Ca2Zn2AsS2Cl in Imm2 by PET-MAD-S 1.6 (machine-learned potential) => minimum optical phonon frequency ω_min at the Γ point (imaginary modes negative) -144.7 cm⁻¹
Eu2BiSb2 in Immm by r²SCAN => bulk elastic modulus 45 GPa
InTaO4 (indium tantalate) in Cmmm by r²SCAN => G_Hill 85.53 GPa, Hill-averaged Young's modulus 224.4 GPa, Poisson's ratio (Voigt–Reuss–Hill average) 0.312, aggregate compressional wave velocity VP 6.248 km s⁻¹, polycrystalline shear wave velocity 3.266 km s⁻¹
Y2ScZn3 in P4/mmm by PET-OMAD-S (machine-learned potential) => elastic stiffness c44 47.21 GPa, Poisson's ratio (Voigt–Reuss–Hill average) 0.281, aggregate compressional wave velocity VP 4.360 km s⁻¹, polycrystalline shear wave velocity 2.407 km s⁻¹, elastic Debye temperature θD 291.9 K
Sr2HfS4 in I4/mmm by GGA-PBEsol => V/N 25.1 Å³ per atom
Zr6InSi in Pm-3 by rev-vdW-DF2 => DOS within ~0.2 eV of EF 1.337 states/eV per atom
Mg2Zn2S3Te in Amm2 by optB86b-vdW => hole effective mass (harmonic mean over directions) 0.418 m₀
Hf4AgN2S in P-6m2 by GGA-PBEsol => V/N 14.8 Å³ per atom
ScSBr in C2/m by r2SCAN+D3(BJ) (remark: without LO-TO splitting) => top zone-centre optical mode 341 cm⁻¹
ordered Sn0.25Ge1.75C in P3m1, +0.5% uniaxial strain parallel to [11-20] by GGA-PBEsol => minimum optical phonon frequency ω_min at the Γ point (imaginary modes negative) 41.20 cm⁻¹
Cu2B2S3Se in C2, (001) in-plane biaxial strain of +2% by LDA => computed Eg^dir 1.549 eV
AgCOBr in Pmn21 by HSE06+D3 => minimum optical phonon frequency ω_min at the Γ point (imaginary modes negative) 32.68 cm⁻¹
scheelite-type strontium molybdate, (001) in-plane biaxial strain of -0.75% by GGA-PBEsol => computed bandgap energy 3.73 eV
ScInAlN3 in P3m1, +1% biaxial strain in the (0001) plane by RS-DDH => computed bandgap energy 2.70 eV
MnP-type WP in Pnma, +4.5% biaxial strain in the (001) plane, other dimensions held by vdW-DF3-opt2 => computed bandgap energy 0.00 eV [measured: unstrained WP (Pnma): band gap 0 eV (a metal, no gap)]
CdHgTe2 in Pmn21 by PET-MAD-S 1.6 (machine-learned potential) => V/N 37.4 Å³ per atom